Simulation summary

compound & space group & case & method & remark & result & experiment \\
\hline
CaTlTeI & - & I-site Br in a sheet, substitution level 1/9 & hybrid DFT (HSE06) & - & theoretical widest gap near the Fermi level 3.008 eV; theoretical gap between filled and empty levels 3.008 eV & - \\
La3BiO3 & C2/m, monoclinic & - & hybrid DFT (HSE06) & - & theoretical widest gap near the Fermi level 1.101 eV; theoretical gap between filled and empty levels 1.101 eV & - \\
ilmenite NiTiO3 & R-3, rhombohedral & Ni-site Sc, substitution level 1/8 & hybrid DFT (HSE06) & not the ground state & theoretical widest gap near the Fermi level 3.620 eV; theoretical gap between filled and empty levels 0.000 eV; net spin moment of the cell 13 μB; largest spin moment on one atom 1.732 μB & - \\
Cs6OTe2 & P-3 & I substituting for Te, 1 in 6 & DD-RSH-CAM & - & theoretical widest gap near the Fermi level 2.190 eV; largest spin moment on one atom 0.006 μB & - \\
Zn2InAl3O8 & R-3m, rhombohedral & - & HISS & - & theoretical widest gap near the Fermi level 5.651 eV; theoretical gap between filled and empty levels 5.651 eV & - \\
elpasolite Cs2AgBiCl6 & - & Ag-site K, substitution level 1/4 & hybrid DFT (HSE06) & - & theoretical widest gap near the Fermi level 2.910 eV; theoretical gap between filled and empty levels 2.910 eV & undoped Cs2AgBiCl6 (double perovskite, Fm-3m): band gap 2.77 eV \\
CsMnCl3 & R3m & - & hybrid DFT (HSE06) & - & theoretical widest gap near the Fermi level 4.817 eV; theoretical gap between filled and empty levels 4.817 eV; largest spin moment on one atom 4.535 μB & - \\
Ga6P3As2Sb & Pmm2, orthorhombic & neutral Ga vacancy (site 1 of 6), 24-atom host supercell & DD-PBE0 & - & theoretical widest gap near the Fermi level 0.631 eV; theoretical gap between filled and empty levels 0.000 eV & - \\
LiZn2GaO4 & I-42m, tetragonal & neutral Zn vacancy, 32-atom host supercell & DD-r2SCANH & doubtful & theoretical widest gap near the Fermi level 2.442 eV & - \\
RbMnCl2Br & I4/mcm, tetragonal & neutral Br on the Mn site, 40-atom host supercell & hybrid DFT (HSE06) & - & theoretical widest gap near the Fermi level 1.762 eV; net spin moment of the cell 2 μB; largest spin moment on one atom 4.626 μB & - \\
Sc2In2Al3N7 & R-3m, rhombohedral & Al-site Si (site 1 of 2), 11.1% Si-doped & TASK & - & theoretical widest gap near the Fermi level 2.170 eV; theoretical gap between filled and empty levels 0.000 eV & - \\
K4CdBr6 & R-3c & neutral K vacancy (6-fold site), 44-atom cell & hybrid DFT (HSE06) & doubtful: the run may have ended in a false, metastable or unconverged electronic or spin state & theoretical widest gap near the Fermi level 4.271 eV & - \\
ZnAl2GeN4 & I-42m, tetragonal & - & DD-PBE0+SOC & - & theoretical widest gap near the Fermi level 4.571 eV; theoretical gap between filled and empty levels 4.571 eV & - \\
Mg2GeSiN4 & Pmn2_1, orthorhombic & Si-site In, substitution level 1/4 & DFT (r2SCAN) & - & theoretical widest gap near the Fermi level 2.640 eV; theoretical gap between filled and empty levels 0.000 eV & - \\
Cu2InBS4 & I-4, tetragonal & - & hybrid DFT (HSE06) & - & theoretical widest gap near the Fermi level 2.495 eV; theoretical gap between filled and empty levels 2.495 eV & - \\
Cd4Se3Te & Pc, monoclinic & Te-site Bi, substitution level 1/4 & hybrid DFT (HSE06) & doubtful: a hybrid seldom loses a moment, so this one has probably kept a false state from its start & theoretical widest gap near the Fermi level 0.476 eV; theoretical gap between filled and empty levels 0.000 eV; net spin moment of the cell 0.000 μB; largest spin moment on one atom 0.000 μB & - \\
MgCdSe2 & P-4m2 & P substituting for Se, 1 in 16 & hybrid DFT (HSE06) & - & theoretical widest gap near the Fermi level 1.211 eV; net spin moment of the cell 1 μB; largest spin moment on one atom 0.415 μB & - \\
GaAlAs2 & P1 & - & AM05 & - & theoretical widest gap near the Fermi level 1.068 eV; theoretical gap between filled and empty levels 1.068 eV & - \\
In2Al4As5Sb & P3m1, trigonal & - & B3LYP & - & theoretical widest gap near the Fermi level 1.320 eV; theoretical gap between filled and empty levels 1.320 eV & - \\
GaAl3N4 & I-42m, tetragonal & neutral interstitial H, 40-atom host supercell & hybrid DFT (HSE06) & - & theoretical widest gap near the Fermi level 4.441 eV; theoretical gap between filled and empty levels 0.000 eV & GaAl3N4 (alloy, P63mc): band gap 5.2 eV (film, doped, 295 K, photoluminescence) \\
MgZn3Se4 & I-42m & Ag substituting for Zn (site 1 of 2), 1 in 12 & r2SCAN+D3(BJ) & - & theoretical widest gap near the Fermi level 1.929 eV; theoretical gap between filled and empty levels 0.000 eV & - \\
α-cristobalite SiO2 & P41212 & - & hybrid DFT (HSE06) & - & theoretical widest gap near the Fermi level 7.506 eV; theoretical gap between filled and empty levels 7.506 eV & SiO2 (phase not stated): band gap 9.0 eV (300 K) \\
Hf2SnSSe5 & P3m1, trigonal & Sn-site Al, substitution level 1/4 & DFT (LDA) & doubtful: the moment doesn't fit the electron count, so bands are partly filled on this k-mesh & theoretical widest gap near the Fermi level 0.216 eV; theoretical gap between filled and empty levels 0.000 eV & - \\
InGa2AlAs4 & Pmm2, orthorhombic & - & DD-r2SCANH & - & theoretical widest gap near the Fermi level 1.391 eV; theoretical gap between filled and empty levels 1.391 eV & - \\